Computed values

Formula, Space group, System, Method, Result, experiment
Mo2CrMn3, No. 166, "(0001) biaxial strain, ε = +1%", BLYP, volume 13.1 Å³/atom, -
Nb2Pt, No. 129, -, mBEEF, density of states within about 0.4 eV of the Fermi level 0.772 states/eV per atom, -
AlSb, No. 216, -, DFT-PBEsol, volume 29.3 Å³/atom, volume 28.86 Å³/atom (diffraction)
KIn2, No. 74, -, hybrid DFT (HSE06), volume 32.4 Å³/atom, -